Task: estimate the PET-MAD-S 1.6 (machine-learned potential) result for MnP-type PtSi.
Answer: enthalpy of formation -0.69 eV atom⁻¹
In experiments on it, the formation enthalpy is -120 kJ/mol (298.15 K).

Task: estimate the DFT (PBE) result for a neutral Pd vacancy in LaPdCu4 in R3m (24-atom cell, from the pure elements) (remark: doubtful: it includes the strain energy of another functional's geometry).
Answer: defect formation energy 1.16 eV